compound & symmetry & case & functional & remark & result & observed \\
\hline
AgGaSSe & - & 2D sheet & BLYP & - & D(E) averaged from about 0.2 eV below to about 0.2 eV above E$_{F}$ 0.759 states/eV per atom & - \\
Mg$_{3}$ZnO$_{4}$ & No. 221 & under +2.4% shear between [001] and [110] & rigid-ion Morse (force field) & - & lowest zone-center optical phonon frequency (negative if imaginary) 186.3 1/cm & - \\
LiInTe2 & P3m1 & - & PBEsol & doubtful & Voigt–Reuss–Hill shear modulus 8.02 GPa; isotropic Young's modulus in the Voigt–Reuss–Hill (VRH) scheme 21.71 GPa; elastic modulus C$_{11}$ 42.96 GPa; elastic modulus C$_{12}$ 26.49 GPa; elastic modulus C$_{13}$ 13.67 GPa; elastic modulus C$_{33}$ 33.79 GPa & - \\
W2GeSi3 & C2/m & - & r2SCAN & doubtful: it includes the strain energy of another functional's geometry & heat of formation -0.18 eV atom⁻¹ & - \\
rock-salt potassium bromide & - & - & PBE & - & total (electronic + ionic) dielectric constant 5.7 & static permittivity 4.87 (single crystal, 298 K) \\
In2GaAs3 & P3m1 & on the lattice of In2GaP3 & PBEsol & - & average nearest-neighbour interatomic distance 2.453 Å; ⟨d$_{NN}$⟩ (As site, 4-fold coordination) 2.486 Å & - \\
cubic argentous oxide & - & - & MACE-MPA-0 (machine-learned potential) & - & volume 18.8 A^3/atom & volume 17.50 Å³/atom (diffraction) \\
YAl2 & Fd-3m & - & PBEsol & without LO-TO splitting & maximum zone-center phonon frequency (no LO-TO splitting) 389 1/cm & - \\
CoCu & No. 141 & - & MACE-MPA-0 (machine-learned potential) & - & elastic modulus C$_{44}$ 105.2 GPa; ν (Hill average) 0.305; polycrystalline P-wave velocity 5.367 km s⁻¹; v$_{t}$ (polycrystal) 2.842 km s⁻¹; elastic Debye temperature θ$_{D}$ 419.5 K & - \\
Au$_{3}$Zn & No. 166 & - & MS2 & doubtful: it includes the strain energy of another functional's geometry & heat of formation -0.09 eV atom⁻¹ & - \\
corundum-type titanium sesquioxide & - & - & PBEsol & doubtful & D(E) averaged from about 0.2 eV below to about 0.2 eV above E$_{F}$ 0.410 states/eV per atom & - \\
CsRbPb2Cl6 & P4/mmm & - & PBE+D3(BJ) & doubtful: it includes the strain energy of another functional's geometry & heat of formation -1.62 eV atom⁻¹ & - \\
SnSi4Ge5 & Cm & +2.4% uniaxial strain along [001] & GFN1-xTB (tight binding) & doubtful: the gap is so narrow that the bands may be inverted & directional harmonic mean hole mass ⟨1/m$_{h}$*⟩⁻¹ 0.160 m_e & - \\
LiScAs2O7 & C2 & +2.4% uniaxial strain along [100] & PBEsol & - & maximum first-shell Li–neighbour separation r$_{max}$ 2.176 Å; strain averaged over the two transverse directions -0.586 % & - \\
Ti2S3Se & P3m1 & on the lattice of Mo2S3Se & LDA & - & D(E) averaged from about 0.2 eV below to about 0.2 eV above E$_{F}$ 0.396 states/eV per atom & - \\
B2 rubidium bromide & - & +2.25% axial strain along [110] at fixed cross-section & SevenNet-l3i5+D3(BJ) (machine-learned potential) & - & lowest zone-center optical phonon frequency (negative if imaginary) 64.11 1/cm & - \\
rock-salt neodymium monoselenide & No. 225 & - & AM05+SOC & - & magnetic moment 1.85 μ_B/atom & - \\
MgCo$_{2}$O$_{3}$ & No. 156 & 16 GPa & r2SCAN & - & magnetic moment 0.98 μ_B/atom & - \\
SnGe4Si7 & Cm & - & PBEsol & - & lowest zone-center optical phonon frequency (negative if imaginary) 51.76 1/cm & - \\
Pb2HfSnO6 & Pmm2 & +3.6% biaxial strain in the (001) plane & PBE & - & volume 15.3 A^3/atom & - \\
HfTi$_{4}$N$_{5}$ & No. 87 & - & PBEsol & - & D(E) averaged from about 0.2 eV below to about 0.2 eV above E$_{F}$ 0.424 states/eV per atom & - \\
CoAl$_{3}$ & No. 221 & under uniaxial strain of +3% in the [111] direction & PBEsol & - & lowest zone-center optical phonon frequency (negative if imaginary) 102.0 1/cm & - \\
MgZnGeO$_{4}$ & No. 74 & under uniaxial strain of -2% in the [100] direction & MACE-MPA-0 (machine-learned potential) & - & E$_{strain}$ 2.722 meV/atom; applied uniaxial stress (σ > 0 for tension) -4.010 GPa & - \\
Co2AgAl & P-6m2 & - & EAM (force field) & - & Voigt–Reuss–Hill shear modulus 45.97 GPa; isotropic Young's modulus in the Voigt–Reuss–Hill (VRH) scheme 123.0 GPa; elastic modulus C$_{11}$ 199.4 GPa; elastic modulus C$_{12}$ 108.2 GPa; elastic modulus C$_{13}$ 82.12 GPa; elastic modulus C$_{33}$ 199.9 GPa & - \\
AsSbS3 & - & sheet & rSCAN & doubtful & E$_{vac}$ − E$_{VBM}$ 6.06 eV & - \\
NbGe2Sb & R3m & on the lattice of VGe2Sb & PBEsol & - & D(E) averaged from about 0.2 eV below to about 0.2 eV above E$_{F}$ 0.490 states/eV per atom; Fermi-surface average of v$_{F}$ 3.857 10⁵ m/s & - \\
Hf$_{2}$ZrTiO$_{8}$ & No. 25 & 3 GPa & PBEsol & - & directional harmonic mean hole mass ⟨1/m$_{h}$*⟩⁻¹ 1.596 m_e & - \\
SnPbGe2 & Pmn21 & -2% biaxial strain in the (001) plane & r2SCAN & - & D(E) averaged from about 0.2 eV below to about 0.2 eV above E$_{F}$ 0.076 states/eV per atom; E$_{strain}$ 6.604 meV/atom; average of the two in-plane principal stresses (tension taken as positive) -1.669 GPa & - \\
CSi$_{2}$ & No. 12 & - & MS2 & - & D(E) averaged from about 0.2 eV below to about 0.2 eV above E$_{F}$ 0.176 states/eV per atom & - \\
NaFeMnO$_{4}$ & No. 74 & - & r2SCAN & - & magnetic moment 0.29 μ_B/atom & - \\
InGa$_{3}$Al$_{2}$P$_{6}$ & No. 6 & - & SevenNet-l3i5 (machine-learned potential) & without LO-TO splitting & maximum zone-center phonon frequency (no LO-TO splitting) 401 1/cm & - \\
LaNi$_{3}$In$_{6}$ & No. 59 & - & PBE & - & maximum site-projected spin moment 0.000 Bohr magnetons & - \\